Computed values

DFT (r2SCAN) predicts that SnSi2Ge3 (I-4m2, no. 119) (uniaxially strained by -1% along [001]) has a lattice constant a of 4.059 Å, a lattice parameter c of 17.08 Å, a volumetric mass density of 4.636 g/cc, a mean nearest-neighbour (NN) spacing of 2.451 Å, a shortest Ge nearest-neighbour distance of 2.421 Å and a distance from Ge to its farthest first-shell neighbor of 2.590 Å.

DFT (r2SCAN) predicts that wurtzite CdS (P63mc) has a lattice constant a of 4.164 Å, a lattice parameter c of 6.766 Å, a volumetric mass density of 4.723 g/cc, a mean nearest-neighbour (NN) spacing of 2.544 Å and an average distance from Cd to its 4 nearest neighbors of 2.546 Å. In experiments on it, a = 4.135, c = 6.712 Å (298 K, powder X-ray diffraction) and the density is 4.9 g/cm³ (greenockite, 298 K).

r2SCAN+D3(BJ) predicts that HfMoS3Te (P3m1, no. 156) (at p = 2 GPa) has a lattice constant a of 3.335 Å, a lattice parameter c of 12.68 Å, a volumetric mass density of 6.775 g/cc, a mean nearest-neighbour (NN) spacing of 2.524 Å, a shortest S nearest-neighbour distance of 2.439 Å and a distance from S to its farthest first-shell neighbor of 2.459 Å.

DFT (r2SCAN) predicts that Ti4GaSn (P-6m2) has a lattice constant a of 4.622 Å, a lattice parameter c of 5.552 Å, a volumetric mass density of 6.141 g/cc and a mean nearest-neighbour (NN) spacing of 2.690 Å.

DFT (r2SCAN) gives Au4Al (Cmmm, no. 65) a lattice constant a of 4.291 Å, a length of lattice vector b of 9.855 Å, a lattice parameter c of 4.279 Å, a volumetric mass density of 14.96 g/cc and a mean nearest-neighbour (NN) spacing of 2.585 Å. Experimentally, Au4Al (cubic) has a density of 16.38 g/cm³ (X-ray density from lattice constant).

hybrid DFT (HSE06) predicts that Rb3CuI2 (Immm, no. 71) has a lattice constant a of 5.217 Å, a length of lattice vector b of 7.406 Å, a lattice parameter c of 15.72 Å, a volumetric mass density of 3.137 g/cc, a mean nearest-neighbour (NN) spacing of 3.685 Å and a shortest Rb nearest-neighbour distance of 3.668 Å.

hybrid DFT (HSE06) gives SrBeSbH (P3m1, no. 156) (uniaxially strained by +3% along [0001]) a lattice constant a of 4.205 Å, a lattice parameter c of 5.066 Å, a volumetric mass density of 4.696 g/cc, a mean nearest-neighbour (NN) spacing of 1.983 Å, a shortest Sr nearest-neighbour distance of 2.485 Å and a distance from Sr to its farthest first-shell neighbor of 2.485 Å.

DFT (r2SCAN) predicts that RbNbSe3 (Cmc21, no. 36) ((001) plane strained biaxially by +1%) has a lattice constant a of 7.554 Å, a length of lattice vector b of 12.94 Å, a lattice parameter c of 6.180 Å, a volumetric mass density of 4.564 g/cc, a mean nearest-neighbour (NN) spacing of 2.693 Å and a shortest Se nearest-neighbour distance of 2.412 Å.

DFT (r2SCAN) gives CsC2O2 (C2/m) (-2.4% uniaxial strain along [010]) a lattice constant a of 11.13 Å, a length of lattice vector b of 6.850 Å, a lattice parameter c of 4.937 Å, a volumetric mass density of 3.336 g/cc, a mean nearest-neighbour (NN) spacing of 1.609 Å and a shortest Cs nearest-neighbour distance of 3.044 Å. When CsC2O2 (C2/m) is measured, a = 11.177, b = 7.045, c = 4.742 Å (295 K, X-ray powder diffraction, on the paper's own axes).

DFT (r2SCAN) gives chalcopyrite GaAlP2 a lattice constant a of 5.461 Å, a lattice parameter c of 10.93 Å, a volumetric mass density of 3.233 g/cc, a mean nearest-neighbour (NN) spacing of 2.365 Å, a shortest Al nearest-neighbour distance of 2.365 Å and a distance from Al to its farthest first-shell neighbor of 2.365 Å.

r2SCAN+D3(BJ) predicts that ZrSSe (P3m1) (+1% biaxial strain in the (0001) plane) has a lattice constant a of 3.764 Å, a lattice parameter c of 5.982 Å, a volumetric mass density of 4.575 g/cc, a mean nearest-neighbour (NN) spacing of 2.612 Å, a shortest Zr nearest-neighbour distance of 2.568 Å and a distance from Zr to its farthest first-shell neighbor of 2.700 Å.

hybrid DFT (HSE06) gives Ga3Al2P2Sb3 (R3m, no. 160) ((0001) plane strained biaxially by +0.5%) a lattice constant a of 4.170 Å, a lattice parameter c of 50.92 Å, a volumetric mass density of 4.486 g/cc, a mean nearest-neighbour (NN) spacing of 2.489 Å, a shortest P nearest-neighbour distance of 2.378 Å and a distance from P to its farthest first-shell neighbor of 2.497 Å.

DFT (PBEsol) predicts that vacancy-ordered double perovskite cesium hexachloroplatinate (at p = 4 GPa) has a lattice constant a of 9.571 Å, a volumetric mass density of 5.104 g/cc, a mean nearest-neighbour (NN) spacing of 2.552 Å, a shortest Pt nearest-neighbour distance of 2.314 Å, a distance from Pt to its farthest first-shell neighbor of 2.314 Å and a dilatation ΔV/V of -16.92 %. Experiment gives Cs2PtCl6 (Fm-3m) at ambient pressure a density of 4.197 g/cm³. Experiment gives Cs2PtCl6 (cubic, Fm-3m) at ambient pressure a = 10.19 Å (powder X-ray diffraction).

DFT (PBEsol) predicts that Ba2SrTi3O9 (P3m1, no. 156) has a lattice constant a of 5.592 Å, a lattice parameter c of 6.861 Å, a volumetric mass density of 5.809 g/cc and a mean nearest-neighbour (NN) spacing of 2.058 Å.

DFT (r2SCAN) gives In3AlSb2As2 (R3m) (+1.2% biaxial strain in the (0001) plane) a lattice constant a of 4.454 Å, a lattice parameter c of 43.01 Å, a volumetric mass density of 5.157 g/cc, a mean nearest-neighbour (NN) spacing of 2.657 Å, a shortest Sb nearest-neighbour distance of 2.779 Å and a distance from Sb to its farthest first-shell neighbor of 2.829 Å.

DFT (r2SCAN) predicts that WAlO4 (Cmmm, no. 65) (uniaxially strained by -4.5% along [001]) has a lattice constant a of 6.374 Å, a length of lattice vector b of 6.749 Å, a lattice parameter c of 2.700 Å, a volumetric mass density of 7.858 g/cc, a mean nearest-neighbour (NN) spacing of 1.886 Å and a shortest O nearest-neighbour distance of 1.858 Å. In the lab, unstrained WAlO4 (C2/m) shows a density of 7.69 g/cm³ (single crystal).